| Crystal | Space group | Case | Functional | Remark | Result | experimental value |
|---|---|---|---|---|---|---|
| Na3CaYSe4 | P-43m | - | PBEsol | - | volume 30 Å³ per atom | - |
| AlB3P4 | Pmm2 | at 1 GPa | PBE+D3(BJ) | - | calculated band gap 0.0 eV | - |
| Ge$_3$Si$_3$N$_8$ | P-6 | - | r2SCAN | - | formation energy -0.7 eV per atom | - |
| NbW$_2$Ge$_3$Si$_3$ | I4mm | +2% biaxial strain in the (100) plane, other dimensions held | r2SCAN+rVV10 | - | calculated band gap 0.0 eV | - |
| PdNi intermetallic | P-6m2 | +0.75% biaxial strain in the (10-10) plane | PBEsol | - | lattice constant c 4.205 Å; density 10.64 g/cm³; mean distance to the nearest neighbour 2.602 Å; shortest distance from Pd to its first shell of neighbours 2.602 Å; longest distance from Pd to its first shell of neighbours 2.681 Å; strain normal to the (10-10) plane -0.784 % | - |
| SnGePCl | - | 2D form, +1.5% biaxial strain in its plane | PET-MAD-S 1.6 (machine-learned potential) | - | energy relative to the unstrained cell 2.100 meV/atom; mean in-plane stress, positive in tension 0.900 N/m | - |
| MnTi$_2$SnO$_6$ (manganese titanium tin oxide) | R3 | - | PBEsol | - | volume 11 Å³ per atom | - |
| SiBr4 | P21/c | - | HSE06@PBE | - | calculated band gap 5.3 eV | - |
| GaInAsSb | P3m1 | - | PBE | - | volume 30 Å³ per atom | - |
| Pb$_2$SbI | P3m1 | - | PET-MAD-S 1.6 (machine-learned potential) | without LO-TO splitting | highest zone-center phonon frequency 122 cm⁻¹ | - |
| A15 Cr$_3$Si | - | - | LAK | - | volume 12 Å³ per atom | volume 11.81 Å³/atom (diffraction) |
| β-Mg3As2 | P-3m1 | - | PET-OMAD-S (machine-learned potential) | - | lowest optical phonon at the zone centre (negative if imaginary) 109.0 cm⁻¹ | - |
| t-ZrO$_2$ | - | - | PBEsol | - | static dielectric constant 50 | static permittivity 26 (tetragonal, ceramic, 298 K, at 100 kHz) |
| InGa$_3$Se$_2$S$_2$ | P3m1 | at 2 GPa | PBE+D3(BJ) | - | mean electron effective mass 0.14 electron masses | - |
| BaCd$_2$P$_2$ (barium cadmium phosphide) | P-3m1 | +1.6% biaxial strain in the (0001) plane, other dimensions held | PBE | - | mean distance to the nearest neighbour 2.841 Å; shortest distance from Ba to its first shell of neighbours 3.300 Å; longest distance from Ba to its first shell of neighbours 3.300 Å | - |
| Bi$_4$P$_3$Cl$_3$ | C2/m | -2.25% biaxial strain in the (001) plane | LDA | - | density of states within about 0.2 eV of the Fermi level 0.328 states/eV per atom | - |